| Formula | Space group | Functional | Average volume per atom [Å³ per atom] | expt. |
|---|---|---|---|---|
| BGaP<sub>2</sub> | P-4m2, tetragonal | PET-OMAD-S (machine-learned potential) | 15.4 | - |
| beta1-NiZn | P4/mmm, tetragonal | DFT (PBEsol) | 11.5 | volume 12.19 Å³/atom (diffraction) |